- corundum (aluminum oxide): DFT (PBEsol) static dielectric constant κ 10.2 [observed: static permittivity = 9 (corundum, 298 K, at 60 Hz)]
- ordered Mg0.25Zn0.75O (P3m1): GW (G0W0 from PBE) calculated lowest direct bandgap 2.535 eV [observed: Mg0.25Zn0.75O (alloy, wurtzite, P63mc): band gap = 3.8 eV (film, 300 K, optical absorption)]
- Co4Cu3 (P3m1), under +3% shear between [1-100] and [11-20]: DFT (PBEsol) magnetic moment 0.88 μB/atom
- MnCoW2O8 (P2): DFT (PBEsol) largest atomic spin magnetic moment 4.120 μ_B